hybrid DFT (HSE06) run on rhombohedral SrPbS2 (strontium lead sulfide) in R-3m, #166 finished: theoretical band gap = 2.48 eV
LAK run on TiPtSi in F-43m finished: theoretical band gap = 1.17 eV
SCAN0 run on wurtzite CdS in P63mc, #186, +1.5% strain applied along the [1-100] axis finished: theoretical band gap = 2.98 eV; vs expt.: unstrained CdS (P63mc): band gap 2.42 eV
HSE12s run on orthorhombic intermetallic MnCo2Bi in Immm, #71 finished: theoretical band gap = 0.00 eV
evGW0@r2SCAN run on rhombohedral CCdN2 in R-3m, #166, biaxially strained by +1% in the (0001) plane finished: theoretical band gap = 3.99 eV
Hartree-Fock run on CsK3Au2Bi2 in Pm finished: theoretical band gap = 5.23 eV
hybrid DFT (HSE06) run on BiSbIn2O6 in Pmn21, +2% uniaxial strain along [001], other dimensions held finished: theoretical band gap = 3.05 eV
HISS run on cubic intermetallic TaRuFeZn in F-43m, #216 finished: theoretical band gap = 0.00 eV
mBEEF run on CsLiPdF6 in P312 finished: theoretical band gap = 3.02 eV
hybrid DFT (HSE06) run on AgAlF6 in R-3 (remark: doubtful: a missing or small moment may come from starting with too little spin, or none) finished: theoretical band gap = 0.00 eV
HISS run on tetragonal La2NiZnC (lanthanum nickel zinc carbide) in P4/mmm, #123 finished: theoretical band gap = 0.00 eV
DD-r2SCANH run on orthorhombic AsB4P2Sb in Pmm2, #25 finished: theoretical band gap = 1.33 eV